Calculated properties

## rock salt AlAs (001), 7.9 Å thin film
r2SCAN+D4 results
surface energy σ: 0.70 J m-2

## La₇Sc (space group P6̄m2)
PET-OMat-S (machine-learned potential) results
E_form: 0.05 eV per atom

## CdZnAl₄O₈ (space group F4̄3m)
LAK results
remark: doubtful: it includes the strain energy of another functional's geometry
E_form: -2.83 eV per atom

## Al₂PAs (space group P4̄m2), neutral antisite aluminum on the arsenic sublattice (Al_As), 32-atom host supercell
PBE results
total spin moment per cell: 1.996 μB
highest spin magnetic moment among all atomic sites: 0.757 μB

## WMoSe4 (space group Pmma), sheet, 1 layer
r2SCAN+rVV10 results
E_vac − E_VBM: 5.47 eV

## Zr₄Al₂CN (space group P3̄m1)
rev-vdW-DF2 results
electronic density of states near the Fermi level (within about 0.4 eV): 0.378 states/eV per atom

## BaMn₂As₂ (101) (space group I4/mmm), 7.5 Å thin film
AM05 results
remark: not the ground state
net magnetization: 1.08 μB per atom

## Ti2HfCN2 (space group Immm)
PBEsol results
E_form: -1.63 eV per atom

## ScAl₃N₄ (space group P3m1), cadmium incorporated on the aluminum sublattice (Cd_Al) (site 1 of 3), 1 out of 12
PBEsol results
remark: doubtful
total spin moment per cell: 1 μB

## MgZn3O4 (space group Cm), Sn substituting for Zn (site 3 of 3), 1 in 18
r2SCAN results
calculated largest eigenvalue gap in the neighborhood of the Fermi level: 1.052 eV
calculated energy gap between occupied and unoccupied states: 0.965 eV
expt.: MgZn3O4 (alloy, P63mc): band gap = 3.83 eV (film, optical absorption)

## TaNbSi₂C₄ (space group P3m1), indium incorporated on the silicon sublattice (In_Si) (site 1 of 2), 1 out of 8
PET-OMat-S (machine-learned potential) results
substitution energy: 1.75 eV

## rutile-type IrO₂ (001), 7.9 Å thin film
PBEsol results
surface energy σ: 2.83 J m-2

## In₂Al₃As₄Sb (112̄0) (space group R3m), 8.5 Å thin film
PBE results
electron affinity: 3.95 eV

## Li₂TaNbO₆ (space group R3), neutral antisite tantalum on the niobium sublattice (Ta_Nb), 40-atom host supercell, chemical potentials taken from the elemental phases
PET-OMat-S (machine-learned potential) results
ΔE_f: -1.18 eV

## Ta₂Nb₄AsP₅ (space group Cm)
r2SCAN results
cell length a: 11.97 Å
unit-cell parameter b: 3.354 Å
c: 10.05 Å

## karrooite (MgTi2O5) (space group Cmcm), (001) surface, 10.1 Å film
PBEsol results
calculated electronic band gap: 2.23 eV
expt.: bulk MgTi2O5 (Cmcm): band gap = 3.6 eV (298 K)